With B3LYP, we obtain for Sr2CuO2Cl2 (I4/mmm) a length of lattice vector a of 3.996 Å and a c-axis lattice parameter of 16.519 Å. In experiments on Sr2CuO2Cl2 (I4/mmm), a = 3.97 Å. Calculations on YbCd6 (I23) with DFT-PBE yield a length of lattice vector a of 15.815 Å. Experimentally, it has a = 15.638 Å (diffraction).